DFT results

Formula; Space group; Theory; Remark; Static permittivity; observed
Al5As2PSb2; Cm; PBEsol; doubtful; 12.4; -
KAuCl2; C2/m; PBEsol; -; 3.8; -
Br4Cl2KMgSb; C2; PBEsol; -; 9.2; -
Be4FeSi; F-43m; PBEsol; doubtful; 52.5; -
Al2InN4Y; P2/m; PBEsol; -; 32.8; -
BCl2O3RbZn2; R32; r2SCAN+D3(BJ); -; 4.7; -
GeO14Si3Y4; P21; PBEsol; -; 10.6; -
Br6CaIn2Pb; R3; PBEsol; -; 14.2; -
chalcopyrite zinc germanium nitride; -; PBEsol; -; 10.6; -
rock-salt CsF; Fm-3m; PBEsol; -; 10.0; static permittivity = 7.27 (4.2 K)
KSe4TaTl2; I-42m; PBEsol; -; 16.0; -
Li3Lu3SeS5; Cm; PBEsol; -; 18.1; -
FH3K4; I4/mmm; PBEsol; -; 7.6; -
chalcopyrite lithium aluminum telluride; -; PBEsol; -; 8.4; -
Li2Sr2AsP; Pmc21; PBEsol; doubtful; 19.2; -
AsLaSSr; R3m; PBEsol; doubtful; 23.2; -
KZrO3; C2/m; PBEsol; -; 13.2; -
Cs2PtIClBr2; Pm; PBEsol; -; 5.6; -
BrClCs2O6U2; Pm; r2SCAN; -; 9.6; -
NbO5V; P4/nmm; PBEsol; -; 24.2; -
B2Li2SSe3; C2; PBEsol; -; 8.5; -
HfLi2S4Zn; P-42m; PBEsol; -; 8.0; -
ordered NaSe0.75S0.25; P3m1; PBEsol; doubtful; 9.4; -
AsB4P3; P-43m; PBEsol; doubtful; 9.7; -